Calculations on AlIn2N3 (space group P3m1) with LAK yield an atomic volume of 14.3 A^3/atom.

Experiment gives C4H5N3O2 (P1) at ambient pressure a volume of 9.69 Å³/atom (105 K, diffraction). Calculations on C4H5N3O2 (space group P1) (at 3 GPa) with HSE06+D3(BJ) yield an atomic volume of 8.3 A^3/atom.

Calculations on V2Zr2C3N (space group R-3m) with SCAN+rVV10 yield an atomic volume of 10.8 A^3/atom.

Calculations on CaClI (space group C2/m) with r2SCAN+rVV10 yield an atomic volume of 34.3 A^3/atom.

With SevenNet-l3i5+D3(BJ) (machine-learned potential), we obtain for ordered Sn0.75Si0.25 (space group Imm2) (under an applied pressure of 0.5 GPa) an atomic volume of 30.3 A^3/atom.

In experiments on Zr3N4 (I-43d), the volume is 10.94 Å³/atom (diffraction). With DFT (r2SCAN), we obtain for Zr3N4 (zirconium(IV) nitride) (space group R-3m) an atomic volume of 12.3 A^3/atom.

Calculations on NiCoFe2B4 (space group Pm) (Amm2 site ordering) with PET-OMat-S (machine-learned potential) yield an atomic volume of 7.9 A^3/atom.

With r2SCAN+D3(BJ), we obtain for C7H6As2 (space group P2_1) an atomic volume of 12.0 A^3/atom.

With hybrid DFT (HSE06), we obtain for Al4AuCuHf6 (space group I4/mmm) an atomic volume of 18.5 A^3/atom.

Calculations on SnGaFe (space group Pmmm) with DFT (PBEsol) (remark: not the ground state; doubtful) yield an atomic volume of 16.7 A^3/atom.

Calculations on C6H12AgN2O8 (space group P-1) with r2SCAN+D3(BJ) yield an atomic volume of 9.1 A^3/atom.

Calculations on Sr2SnO4 (strontium orthostannate) (space group I4/mmm) (under an applied pressure of 15 GPa) with MACE-MPA-0 (machine-learned potential) yield an atomic volume of 13.8 A^3/atom.

With PET-MAD-S 1.6 (machine-learned potential), we obtain for Si2GeC3 (space group Cm) (biaxially strained by -1.6% in the (100) plane) an atomic volume of 10.6 A^3/atom.

With DFT (PBEsol), we obtain for Ta7Pt6 (space group R-3m) (-0.5% uniaxial strain along [11-20]) an atomic volume of 16.5 A^3/atom.

With DFT (r2SCAN), we obtain for Zr2WCo3AlGe2 (space group Pm) (remark: doubtful) an atomic volume of 14.8 A^3/atom.

As measured, C8H18N2O4 (C2/m) has a volume of 8.38 Å³/atom (298 K, diffraction). With SevenNet-0+D3(BJ) (machine-learned potential), we obtain for C8H18N2O4 (space group C2/m) an atomic volume of 8.0 A^3/atom.

In the lab, CClN (Pmmn) at ambient pressure shows a volume of 21.63 Å³/atom (diffraction). Calculations on CClN (space group I4mm) (at 1.5 GPa) with r2SCAN+D3(BJ) yield an atomic volume of 20.0 A^3/atom.

In experiments on C4H6Cl10Si4 (P-1), the volume is 18.94 Å³/atom (293 K, diffraction). Calculations on C4H6Cl10Si4 (space group P-1) with PET-OMAD-S+D3(BJ) (machine-learned potential) yield an atomic volume of 17.7 A^3/atom.

Experiment gives NpAs2 (P4/nmm) a volume of 20.95 Å³/atom (diffraction). With PET-OMat-S (machine-learned potential), we obtain for NpAs2 (neptunium diarsenide) (space group P4/nmm) an atomic volume of 21.1 A^3/atom.

Calculations on In2Y6O (space group Fm-3m) with DFT (PBEsol) yield an atomic volume of 24.3 A^3/atom.

Calculations on Ni2ZnSn4 (space group R-3m) with DFT (r2SCAN) yield an atomic volume of 19.4 A^3/atom.

With SevenNet-0 (machine-learned potential), we obtain for Ni3Co5Pt2 (space group P3m1) (under an applied pressure of 10 GPa) an atomic volume of 11.5 A^3/atom.

Calculations on WTa3S6 (space group R3) with DFT (r2SCAN) yield an atomic volume of 17.6 A^3/atom.

With hybrid DFT (HSE06), we obtain for ordered W0.75Mo0.25O3 (space group I4mm) (under an applied pressure of 3 GPa) an atomic volume of 13.6 A^3/atom.

With DFT (r2SCAN), we obtain for Pt7PdW2Mo2 (space group Pmm2) (biaxially strained by -1.5% in the (001) plane) an atomic volume of 14.9 A^3/atom.

Calculations on Al5AgMn4 (space group P4/mmm) with DFT (PBEsol) yield an atomic volume of 13.3 A^3/atom.

Calculations on L12 Pd3Cr (biaxially strained by +1.6% in the (001) plane) with r2SCAN+rVV10 yield an atomic volume of 14.7 A^3/atom.

With DFT (r2SCAN), we obtain for Al3In4P6As (space group R3m) an atomic volume of 23.8 A^3/atom.

With DFT (PBEsol), we obtain for SnCoMg2 (space group P6_3/mmc) (biaxially strained by -0.5% in the (0001) plane) an atomic volume of 17.7 A^3/atom.

With EAM (force field), we obtain for Ta4Pd (space group I4/m) (at 5 GPa) an atomic volume of 17.4 A^3/atom.

With DFT (PBEsol), we obtain for ZnNa2SiTe4 (space group I-4) an atomic volume of 31.7 A^3/atom.

In the lab, LaSF (P4/nmm) shows a volume of 19.09 Å³/atom (diffraction). With DFT (PBEsol), we obtain for LaSF (lanthanum fluorosulfide) (space group P6_3/mmc) an atomic volume of 18.9 A^3/atom.